First-principles data

## SrO (space group F-43m), on the lattice of BaO
LDA results
theoretical smallest direct gap: 2.688 eV
expt.: unstrained SrO (phase not stated): smallest direct gap = 5.79 eV (2 K, at X)

## TiPd (space group P21/m)
HSE results
volume: 15 Å³/atom
expt.: TiPd (Pm-3m): volume = 16.08 Å³/atom (diffraction)

## Si₅C₃ (space group R3m), -1% uniaxial strain along [0001]
r²SCAN results
density of states within about 0.2 eV of the Fermi level: 0.146 states/eV per atom
energy relative to the unstrained cell: 1.758 meV/atom
uniaxial stress, positive in tension: -3.973 GPa

## Bi₄O₇ (space group P-1), +1.5% biaxial strain in the (100) plane
HSE results
theoretical band gap: 2.2 eV
expt.: unstrained Bi4O7 (P-1): band gap = 1.82 eV (powder, UV-vis diffuse reflectance)

## YInN₂ (space group I4₁/amd), on the lattice of ScInN2
HSE results
theoretical smallest direct gap: 3.170 eV

## NaAgIn2Se3Te (space group P1)
HSE results
formation energy: -0.7 eV/atom

## TiWC (space group Pmn2₁)
PET-OMAD-S (machine-learned potential) results
volume: 12 Å³/atom

## La₂ZnIn₃ (space group Cm)
GGA-PBEsol results
mean distance from the La site to its first shell of neighbours: 3.538 Å